Simulation summary

LDA (VWN) predicts that monoclinic Ir2Sb2TeS (No. 4) (remark: doubtful: it includes the strain energy of another functional's geometry) has an excess enthalpy over a mechanical mixture of P213 IrSbTe and P213 IrSbS of 69.91 meV per atom.

r2SCAN+D3(BJ)-ATM predicts that a neutral missing Sr atom (VSr) in tetragonal SrCuSi3 (No. 107) (25 atoms per supercell, pure elements as reference) (remark: doubtful) has a ΔEf of 3.4 eV.

MACE-MPA-0 (machine-learned potential) gives Sc6ZnCd4Si (Amm2) a GH of 28.04 GPa, a Hill-averaged Young's modulus of 73.35 GPa, a frequency of the highest optical mode at Γ in the computed cell of 230.9 cm-1, an excess enthalpy over a mechanical mixture of Cmmm Sc6Zn5Si and Cmmm Sc6Cd5Si of 20.62 meV per atom, a Poisson's ratio (Hill) of 0.308 and an aggregate compressional wave velocity VP of 4.330 km s⁻¹.

DFT (PBEsol) predicts that the (110) surface of Ti3Se4 (C2/m) (10.0 Å film) has a theoretical E_gap of 0.0 eV. In the lab, bulk Ti3Se4 (C2/m) shows a band gap of 0 eV (metallic, no gap).

DFT (PBEsol) gives the (110) surface of Ta3As (I-4) (14.5 Å film) a D(E) averaged from about 0.2 eV below to about 0.2 eV above EF of 0.721 states/eV per atom.

DFT (r2SCAN) predicts that the (11-20) surface of CoNi3Cu2 (P3m1) (4.9 Å film) has a work function Φ of 4.4 eV.

DFT (r2SCAN) gives a neutral missing Li atom (VLi) in a sheet of LiSnBr3 (simulation box of 20 atoms) a M_tot per cell of 1 μB and a highest spin magnetic moment among all atomic sites of 0.240 μB.

r2SCAN+rVV10 predicts that tetragonal SrNi4In2(1 0 1) surface (No. 140) (11.0 Å thick film) has a D(E) averaged from about 0.2 eV below to about 0.2 eV above EF of 0.810 states/eV per atom.

DFT (r2SCAN) predicts that Bi at the Hf position (BiHf) in perovskite CaHfS3 (site fraction 1/8) has a lattice constant a of 7.038 Å, a unit-cell parameter b of 9.610 Å, a unit-cell parameter c of 6.570 Å, a mean dopant–neighbour distance over the 6 closest atoms of 2.691 Å and a change in average atomic volume of 1.643 %.

DFT (PBEsol) gives the (10-10) surface of Fe3Al2Ge (P63/mmc) (8.4 Å film) a surface energy γ of 2.2 J m⁻².

PBEsol+U predicts that α-NiMoO4 (C2/m) has a highest spin magnetic moment among all atomic sites of 1.691 μB. In the lab, it shows an ordered moment of 1.62 μB (for Ni, 1.5 K, neutron powder diffraction).

HSE03 predicts that monoclinic Hf2S3 (No. 12) has a theoretical E_gap of 0.0 eV.

hybrid DFT (HSE06) gives tetragonal Nb5Mo3(1 1 0) surface (No. 123) (6.8 Å thick film) a theoretical E_gap of 0.0 eV.

DFT (r2SCAN) predicts that Br at the Se position (BrSe) in monoclinic PbSnSSe (No. 11) (site fraction 1/8) (remark: doubtful: the cells may differ in a second way, such as a distortion that only some of them made, so their differences needn't come from the stated change) has a substitution energy of 0.2 eV.

DFT (r2SCAN) gives the (311) surface of Pt (Fm-3m) (5.9 Å film) a surface energy γ of 1.8 J m⁻². As measured, Pt (Fm-3m) has a mean surface energy of 2.28 J/m² (at the melting point).

DFT (r2SCAN) gives Ti at the Sc position (TiSc) in monoclinic YSc2InN (No. 10) (site fraction 1/12) a D(E) averaged from about 0.4 eV below to about 0.4 eV above EF of 0.517 states/eV per atom.

DFT (r2SCAN) gives PbSbO2I (P21/m) a Debye temperature (elastic) of 156.1 K.

optPBE-vdW predicts that monoclinic TiTa2W4(0 0 1) surface (No. 12) (14.2 Å thick film) has a D(E) averaged from about 0.2 eV below to about 0.2 eV above EF of 0.778 states/eV per atom.

WC predicts that orthorhombic Zr2Ni2In(1 1 0) surface (No. 65) (11.3 Å thick film) (remark: doubtful: it includes the strain energy of another functional's geometry) has a surface energy γ of 2.2 J m⁻².

DFT (r2SCAN) gives a neutral Yb vacancy in YbCo2 (Fd-3m) (24-atom cell, Co-rich) (remark: doubtful: it includes the strain energy of another functional's geometry) a ΔEf of 1.8 eV.

PBEsol+DMFT predicts that hexagonal RuBr3 (No. 193) has a long-time d-shell moment in the paramagnet (maximum over sites) of 0.316 μB and a largest instantaneous d-electron local moment of 1.431 μB.

vdW-DF-cx gives Pb at the Zn position (PbZn) in 2H-ZnSe (site fraction 1/18) (remark: doubtful: it includes the strain energy of another functional's geometry) a substitution energy of 1.5 eV.

r2SCAN+rVV10 gives Au substituting for Pt in LaPtPdIn (P-6m2) (1 in 8) a D(E) averaged from about 0.4 eV below to about 0.4 eV above EF of 0.478 states/eV per atom.

PBE0 predicts that a neutral Se-on-Te antisite (site 4 of 4) in Hg3Zn2SeTe4 (Imm2) (30-atom cell) has a theoretical maximum bandgap in the neighbourhood of the Fermi energy of 0.930 eV and a theoretical ε(lowest unoccupied) − ε(highest occupied) of 0.930 eV.